As4O7 (P-1) by MACE-MPA-0+D3(BJ) (machine-learned potential) → lowest optical phonon at the zone centre (negative if imaginary) 46.55 cm⁻¹
BeZn3S4 (P-43m), +1.6% uniaxial strain along [001] by DFT (LDA) → energy relative to the unstrained cell 1.055 meV/atom, uniaxial stress, positive in tension 1.238 GPa
Y₂NBi (P4/nmm), +1% biaxial strain in the (110) plane by AM05 → volume 23.2 Å³/atom
Co₄CuTa (F4̄3m) by DFT-PBEsol → theoretical band gap 0.00 eV
AlGaIn₂O₆ (P6̄m2), at 5 GPa by DFT (r2SCAN) → change in volume -2.316 %
Nb3Mo3CuAl (Pmm2) by DFT (r2SCAN) → density of states within about 0.2 eV of the Fermi level 1.075 states/eV per atom
Al₂PtNb (P4/mmm) by DFT (r2SCAN) (remark: without LO-TO splitting) → highest zone-center phonon 342 cm-1
Cu₃Ni₄ (R3), on the lattice of Pt4Cu3 by vdW-DF-cx → density of states within about 0.2 eV of the Fermi level 1.359 states/eV per atom, spin polarisation near the Fermi level -64.45 %, largest spin moment on one atom 0.489 μB
Ru₃TaGe₂ (P4/mmm), +1.6% uniaxial strain along [001] by HSEsol → lowest optical phonon at the zone centre (negative if imaginary) 67.16 cm⁻¹
Nb₂Hf₂CN₃ (P3̄m1) by hybrid DFT (HSE06) → density of states within about 0.2 eV of the Fermi level 0.236 states/eV per atom, shear modulus (Hill average) 176.3 GPa, Young's modulus (Hill average) 441.7 GPa, elastic constant C11 570.6 GPa, elastic constant C12 175.8 GPa, elastic constant C13 134.6 GPa
cubic niobium stannide, +0.8% uniaxial strain along [001] by DFT-PBEsol → volume 18.2 Å³/atom [lab value: unstrained Nb3Sn (Pm-3n): volume = 18.49 Å³/atom (diffraction)]
RbAsS₂ (Cc), -1% biaxial strain in the (010) plane by SCAN+rVV10 → energy relative to the unstrained cell 1.137 meV/atom, mean in-plane stress, positive in tension -0.520 GPa
BiTlNa₂I₄Br₂ (P1) by optB88-vdW → theoretical band gap 2.42 eV
WTiVSi₆ (P2) by PET-OMAD-S (machine-learned potential) → formation energy -0.56 eV/atom
wurtzite magnesium telluride by DFT (r2SCAN) → lowest optical phonon at the zone centre (negative if imaginary) 41.86 cm⁻¹, mean lattice thermal conductivity at 300 K 16.17 W/(m K), lattice thermal conductivity across the c axis at 300 K 15.12 W/(m K), mean lattice thermal conductivity at 300 K with a single isotope of each element 17.10 W/(m K)
chalcopyrite CuInSe2 (I-42d) by DFT (r2SCAN) (remark: doubtful: the gap is so narrow that the bands may be crossed or inverted) → theoretical band gap 0.03 eV [lab value: band gap = 0.98 eV (chalcopyrite)]
titanium(IV) oxide-II, +1.8% shear strain between [001] and [100] by DFT-PBEsol → energy relative to the unstrained cell 1.241 meV/atom, shear stress 2.177 GPa
CrAlO₂Cl₂ (Pmm2) by r²SCAN+rVV10 → theoretical band gap 1.94 eV
Sc2TiSiC (P4/mmm) by DFT (r2SCAN) → volume 16.1 Å³/atom
AgCNS (C2/c), +1.5% shear strain between [010] and [100] by DD-RSH-CAM → theoretical smallest direct gap 4.844 eV
Sr₃CaS₄ (Cmmm) by DFT (r2SCAN) (remark: without LO-TO splitting) → highest zone-center phonon 264 cm-1
Ru₂SrGeAs (I4mm) by optB86b-vdW → density of states within about 0.2 eV of the Fermi level 0.525 states/eV per atom
ZrLu₂P₃ (I4/mmm) by DFT (r2SCAN) → density 7.406 g/cm³, mean distance to the nearest neighbour 2.691 Å, mean distance from Lu to its 6 nearest neighbours 2.720 Å
MgIr2Sn2 (P-3m1), +0.75% biaxial strain in the (11-20) plane by PET-OMat-S (machine-learned potential) → energy relative to the unstrained cell 1.355 meV/atom, mean in-plane stress, positive in tension 1.504 GPa